First-principles data

Q: What does r2SCAN give for monoclinic Al₃As₄In₂Sb [Cm]?
A: The average volume per atom is 26.1 Å³ per atom.

Task: estimate the PBEsol result for orthorhombic AlGa₂InSb₄ [Amm2].
Answer: θD from the mean sound velocity 236.3 K

Q: What does rSCAN give for hexagonal AgPSr [P6̄m2]?
A: The calculated energy gap is 0.00 eV.

Q: What does HSE06 give for NaAg2AuS2 [C2/m]?
A: The calculated energy gap is 2.52 eV.

Q: What does vdW-DF give for BaZnCuSi [R3m]?
A: The E_form is -0.25 eV/atom.

Task: estimate the PBEsol result for tetragonal C₂Ge₃La₂SiW₄ [I4mm] (-1.6% [110] uniaxial strain) (remark: without LO-TO splitting).
Answer: ω_max(Γ) 803 cm⁻¹

Q: What does SevenNet-0 (machine-learned potential) give for magnetite (Fe₃O₄) (+1.5% [001] uniaxial strain)?
A: The frequency of the lowest Γ-point optical mode (negative values denote imaginary frequencies) is -435.5 cm⁻¹.

Task: estimate the N12 result for tetragonal Ag₂HgO₄ [I4₁/a].
Answer: average volume per atom 12.8 Å³ per atom

Task: estimate the N12 result for IrNiCuAl [F-43m] (on the lattice of IrPtCuAl).
Answer: mean density of states in a window of roughly ±0.2 eV centred on EF 0.483 states/eV per atom, mean Fermi velocity ⟨vF⟩ 4.381 10⁵ m/s and maximum spin magnetic moment on a single atom 0.000 Bohr magnetons

Task: estimate the r2SCAN result for ZrCo2P2 [P-3m1] (+2% uniaxial strain along [11-20]).
Answer: mean density of states in a window of roughly ±0.2 eV centred on EF 0.808 states/eV per atom, E_strained − E_unstrained 3.479 meV per atom and σ_uniaxial (tensile > 0) 4.072 GPa

Q: What does r²SCAN+rVV10 give for SnZnTe2 [P3m1]?
A: The E_form is -0.28 eV/atom.

Q: What does SOGGA give for orthorhombic Ag₂NiW [Pmmm]?
A: The E_form is 0.56 eV/atom.

Task: estimate the PBEsol result for triclinic AuBr₇PbSn [P1].
Answer: E_form -0.73 eV/atom

Task: estimate the r²SCAN+rVV10 result for monoclinic ClCoF [P2₁/m].
Answer: average volume per atom 17.0 Å³ per atom

Q: What does rSCAN give for Ti2TaNbN4 [P3m1]?
A: The calculated energy gap is 0.00 eV.

Task: estimate the mBEEF result for antiperovskite Mn4N [Pm-3m].
Answer: average volume per atom 12.5 Å³ per atom
In the lab, Mn4N (Pm-3m) shows a volume of 11.57 Å³/atom (diffraction).